{"compound": "rhombohedral FrKCl2", "space_group": "R-3m", "method": "PET-MAD-S 1.6 (machine-learned potential)", "incompressibility [GPa]": 15}
{"compound": "cubic HfZnCuAl", "space_group": "F-43m", "method": "LDA", "ΔH_f [eV atom⁻¹]": -0.2}
{"compound": "wurtzite BeTe", "space_group": "P63mc", "system": "-1.2% biaxial strain in the (0001) plane", "method": "HSE06", "calculated lowest direct band-gap energy E_dir [eV]": 3.700, "experiment": "unstrained BeTe (F-43m): smallest direct gap 4.1 eV (298 K)"}
{"compound": "hexagonal Sc2HfZn6", "space_group": "P6/mmm", "method": "optB88-vdW", "calculated band-gap energy [eV]": 0.0}
{"compound": "tetragonal Zr2Ti2PbGa", "space_group": "I4mm", "method": "PBEsol", "net magnetization [μB per atom]": 0.2}
{"compound": "monoclinic TlSbF4", "space_group": "C2", "system": "+2% biaxial strain in the (001) plane", "method": "HSE06", "calculated band-gap energy [eV]": 5.4}
{"compound": "ZrNiCuAl", "space_group": "F-43m", "system": "+1.5% biaxial strain in the (001) plane", "method": "MACE-MPA-0 (machine-learned potential)", "volume [Å³ per atom]": 15}
{"compound": "tetragonal ordered Hg0.2Zn0.8Te0.8S0.2", "space_group": "I-4", "method": "PET-OMAD-S (machine-learned potential)", "Voigt–Reuss–Hill shear modulus [GPa]": 21.24, "Young's modulus E in the Hill approximation [GPa]": 55.86, "second-order elastic constant C11 [GPa]": 73.31, "second-order elastic constant C12 [GPa]": 35.60, "second-order elastic constant C13 [GPa]": 41.78, "second-order elastic constant C33 [GPa]": 68.37}
{"compound": "tetragonal IrCuZnGa", "space_group": "I-4m2", "method": "r2SCAN+SOC", "ΔH_f [eV atom⁻¹]": -0.3}
{"compound": "tetragonal ordered Hf0.5Ti0.5Au", "space_group": "P4mm", "method": "PBEsol", "second-order elastic constant C13 [GPa]": 128.3, "second-order elastic constant C33 [GPa]": 229.8, "second-order elastic constant C44 [GPa]": 95.51, "intraband plasma frequency ω_p (isotropic average) [eV]": 4.029, "unscreened plasma energy in the basal plane [eV]": 4.306, "bare c-axis plasma frequency ω_p,c [eV]": 3.410}
{"compound": "cubic Sr2FeTaO6", "space_group": "Fm-3m", "method": "PBEsol+SOC", "remark": "not the ground state", "calculated band-gap energy [eV]": 0.0, "experiment": "Sr2FeTaO6 (alloy, Pnma): band gap 2.08 eV (nanostructure, diffuse reflectance)"}
{"compound": "Al2NP", "space_group": "Cm", "method": "PET-OMAD-S (machine-learned potential)", "Voigt–Reuss–Hill shear modulus [GPa]": 63.47, "Young's modulus E in the Hill approximation [GPa]": 162.6, "VRH Poisson's ratio": 0.281, "Vickers hardness (empirical model) [GPa]": 9.584, "longitudinal sound velocity v_l (polycrystalline) [km/s]": 8.620, "shear sound speed (polycrystalline) [km/s]": 4.760}
{"compound": "cubic ordered Sc3Sn0.5Si0.5O", "space_group": "Fm-3m", "method": "r2SCAN", "volume [Å³ per atom]": 17}
{"compound": "rhombohedral ordered Mg0.8Zn0.2O", "space_group": "R-3m", "system": "-1.6% biaxial strain in the (0001) plane", "method": "PBEsol", "lowest zone-center optical phonon frequency (negative if imaginary) [cm⁻¹]": 112.8, "lattice thermal conductivity (κ_xx + κ_yy + κ_zz)/3 at room temperature [W/(m·K)]": 16.47, "lattice contribution to the thermal conductivity normal to the c axis at room temperature [W/(m·K)]": 20.40, "lattice thermal conductivity in the c direction at room temperature [W/(m·K)]": 8.605, "average lattice thermal conductivity of the isotopically pure crystal at room temperature [W/(m·K)]": 17.53}
{"compound": "Zr3Pt3GeSi2", "space_group": "Imm2", "method": "PET-OMat-S (machine-learned potential)", "ΔH_f [eV atom⁻¹]": -1.0}
{"compound": "triclinic H2InBr5", "space_group": "P1", "method": "MACE-MPA-0+D3(BJ) (machine-learned potential)", "volume [Å³ per atom]": 29}
{"compound": "tetragonal MoAgNi2", "space_group": "I-4m2", "method": "PBEsol", "directionally averaged resistivity–mean free path product [10⁻¹⁶ Ω m²]": 12.04, "ab-plane ρ × λ [10⁻¹⁶ Ω m²]": 9.358, "ρ_0λ along c [10⁻¹⁶ Ω m²]": 28.14, "VRH Poisson's ratio": 0.369}
{"compound": "TaCu2", "space_group": "Fmmm", "method": "vdW-DF-cx", "ΔH_f [eV atom⁻¹]": 0.1}
{"compound": "orthorhombic strontium dichloride", "space_group": "Pnma", "method": "TM", "ΔH_f [eV atom⁻¹]": -2.6, "experiment": "SrCl2 (cubic, Fm-3m): formation enthalpy -828.9 kJ/mol (298 K)"}
{"compound": "tetragonal LaPtAs", "space_group": "I41md", "method": "PBEsol", "volume [Å³ per atom]": 22}
{"compound": "In2Bi2Se5", "space_group": "P-3m1", "system": "-1.5% biaxial strain in the (0001) plane", "method": "r2SCAN+D3(BJ)", "remark": "without LO-TO splitting", "highest phonon wavenumber at q = 0 (without LO–TO splitting) [cm⁻¹]": 179}
{"compound": "monoclinic Al4N2PSb", "space_group": "Pm", "system": "+1% uniaxial strain along [001]", "method": "LDA", "density of electronic states g(E) within roughly 0.2 eV on either side of the Fermi level [states/eV per atom]": 0.119, "elastic strain energy [meV atom⁻¹]": 0.692, "uniaxial stress σ (positive in tension) [GPa]": 1.275}
{"compound": "hexagonal WGeSi", "space_group": "P-62m", "system": "on the lattice of RuGeSi", "method": "HSE06", "calculated band-gap energy [eV]": 0.0}
{"compound": "hexagonal cuprous cyanide", "space_group": "P6mm", "method": "PET-OMAD-S+D3(BJ) (machine-learned potential)", "remark": "doubtful: it relaxed to a cell whose proportions differ from the given one's by over 8%", "lowest zone-center optical phonon frequency (negative if imaginary) [cm⁻¹]": 183.9}
{"compound": "TiNb2WN4", "space_group": "P3m1", "method": "HSE06", "calculated band-gap energy [eV]": 0.0}
{"compound": "phi-AgIn2", "space_group": "I4/mcm", "system": "-3% biaxial strain in the (001) plane", "method": "r2SCAN", "density of electronic states g(E) within roughly 0.2 eV on either side of the Fermi level [states/eV per atom]": 0.364, "mean in-plane stress (negative in compression) [GPa]": -3.312}
{"compound": "Ge5SSe3Te", "space_group": "R3m", "system": "-0.5% biaxial strain in the (0001) plane", "method": "LDA", "remark": "doubtful: it relaxed to a cell whose proportions differ from the given one's by over 8%", "calculated lowest direct band-gap energy E_dir [eV]": 0.377}
{"compound": "orthorhombic Sc3ZrTi2Co6", "space_group": "Cmmm", "method": "LDA", "density of electronic states g(E) within roughly 0.4 eV on either side of the Fermi level [states/eV per atom]": 0.947, "largest local spin magnetic moment μ_spin [μB]": 0.000}
{"compound": "trigonal WTiC", "space_group": "P-3m1", "method": "PET-MAD-S 1.6 (machine-learned potential)", "Voigt–Reuss–Hill shear modulus [GPa]": 107.8, "Young's modulus E in the Hill approximation [GPa]": 276.5, "second-order elastic constant C11 [GPa]": 394.2, "second-order elastic constant C12 [GPa]": 114.7, "second-order elastic constant C13 [GPa]": 124.2, "second-order elastic constant C33 [GPa]": 395.5}
{"compound": "Na2GeClBr3", "space_group": "Immm", "method": "r2SCAN", "harmonic mean of the directional hole effective masses [m_e]": 0.155}
{"compound": "rhombohedral AIS", "space_group": "R-3m", "method": "PBEsol", "calculated band-gap energy [eV]": 0.0, "experiment": "AgInS2 (I-42d): band gap 1.87 eV (300 K)"}
{"compound": "K2SnNbO6", "space_group": "Fm-3m", "method": "MACE-MPA-0 (machine-learned potential)", "longitudinal sound velocity v_l (polycrystalline) [km/s]": 6.872, "shear sound speed (polycrystalline) [km/s]": 3.948, "Debye characteristic temperature from elastic data [K]": 542.6}